Calculated properties

- Mn$_{4}$GeS$_{8}$ (R$\bar{3}$m), neutral Mn monovacancy (site 1 of 2), 26-atom supercell, referenced to the pure elements: r²SCAN-L (remark: doubtful: it includes the strain energy of another functional's geometry) formation energy E$_{f}$ 0.74 eV
- MgHg$_{2}$SSe$_{2}$ (Cmc2$_{1}$), (100)-oriented surface, 12.7 Å thin film: HSE06 γ$_{surf}$ 0.14 J/m2
- aluminum tantalate (P2/c): HSE06+BSE E$_{b}$ (lowest direct exciton) 0.764 eV, optical gap (lowest bright exciton) 4.824 eV, refractive index n at 589 nm with electron-hole interaction 2.205
- PbZnSe$_{2}$ (P6$_{3}$mc), nanosheet, 1 layer thick: G0W0+BSE E$_{b}$ (lowest direct exciton) 0.429 eV, optical gap (lowest bright exciton) 1.176 eV
- Mg$_{2}$Zn$_{3}$SSe$_{4}$ (R3m): r2SCAN unit-cell edge length a 4.035 Å, cell parameter along the c axis 49.81 Å
- V3S2, Ti substituting for V (13-fold site) in a sheet, 16.7% Ti: r2SCAN D(E) averaged from about 0.4 eV below to about 0.4 eV above E$_{F}$ 0.666 states/eV per atom
- ZrPdAg (P63/mmc), neutral Zr-on-Pd antisite, 36-atom cell, from the pure elements: mBEEF (remark: doubtful: it includes the strain energy of another functional's geometry) formation energy E$_{f}$ 2.56 eV
- La2RhAs2 (P63/mmc): rev-vdW-DF2 (remark: doubtful: it includes the strain energy of another functional's geometry) formation enthalpy -1.25 eV atom⁻¹
- Sc$_{2}$RuZn$_{4}$ (P4/nmm): PET-OMat-S (machine-learned potential) wavenumber of the lowest-lying optical phonon at the Brillouin zone centre (negative if imaginary) 73.28 cm-1
- Na$_{2}$ScCrO$_{4}$ (P2/m), neutral O monovacancy (6-fold site), cell size N$_{atoms}$ = 32: LDA net spin magnetization integrated over the cell 12 μB, maximum local spin moment 3.336 μB
- SrAlNbO$_{5}$ (C2/c), Ta-for-Nb substitution, 1/4 substitution: WC (remark: doubtful: it includes the strain energy of another functional's geometry) substitution energy E$_{sub}$ -0.69 eV
- protactinium tetrachloride (I4$_{1}$/amd), (001)-oriented surface, 13.1 Å thin film: PBEsol (remark: doubtful) work function φ 4.52 eV
- RbScFeCl$_{6}$ (P312), neutral Rb self-interstitial, cell size N$_{atoms}$ = 27: WC theoretical max. energy gap near E$_{F}$ 1.523 eV, theoretical gap between the highest occupied and lowest unoccupied levels 0.000 eV
- Ba$_{5}$As$_{2}$ (C2/c), (001)-oriented surface, 4.3 Å thin film: r2SCAN work function φ 2.07 eV
- K$_{2}$AuSb (Cmcm), neutral K self-interstitial, cell size N$_{atoms}$ = 32: DD-r²SCANH (remark: doubtful) net spin magnetization integrated over the cell 1 μB
- CuInO3 (R3m), (11-20) surface, 10.2 Å film: r²SCAN+D4 (remark: doubtful: the cells may differ in a second way, such as a distortion that only some of them made, so their differences needn't come from the stated change) IP 6.08 eV
- K2CaBr4, (100) film, about 12 Å thick (on the ordered crystal's own axes), with I for the outermost Br: rev-vdW-DF2 IP 5.96 eV
- YMn6Ge6 (P6/mmm): PBEsol+SOC D(E) averaged from about 0.4 eV below to about 0.4 eV above E$_{F}$ 0.567 states/eV per atom, maximum local spin moment 2.065 μB, magnitude of the largest atomic orbital magnetic moment 0.032 μB; vs lab value: ordered moment = 1.98 μB (for Mn, 2 K, neutron diffraction)
- IrPtCo6Ni2 (Pm): r2SCAN mean separation ⟨d⟩ between iridium and its 12 closest neighbors 2.603 Å, mean separation ⟨d⟩ between platinum and its 12 closest neighbors 2.613 Å
- Y$_{6}$RuIn$_{2}$ (P31m), Sn-for-In substitution, 1/6 substitution: BLYP (remark: doubtful: it includes the strain energy of another functional's geometry) substitution energy E$_{sub}$ -0.74 eV
- V2CdBr6 (C2/m), sheet, 1 layer: r²SCAN+D3(BJ) (remark: not the ground state) IP 5.36 eV
- Cs$_{3}$IrH$_{6}$ (Fm$\bar{3}$m), (110)-oriented surface, 6.3 Å thin film: r2SCAN γ$_{surf}$ 0.27 J/m2
- Mg$_{2}$PtPd$_{3}$ (Cmmm): r2SCAN unit-cell edge length a 3.994 Å, unit cell dimension b 12.25 Å, cell parameter along the c axis 3.784 Å, density 10.10 g/cm^3, average nearest-neighbor distance 2.723 Å, mean separation ⟨d⟩ between palladium and its 12 closest neighbors 2.798 Å
- Be$_{2}$Zn$_{2}$TeS$_{3}$ (Cm): PBEsol polycrystalline longitudinal elastic wave velocity v$_{l}$ 5.478 km/s, speed of sound (shear waves, polycrystal) 3.026 km/s, θ$_{D}$ from elastic constants 378.4 K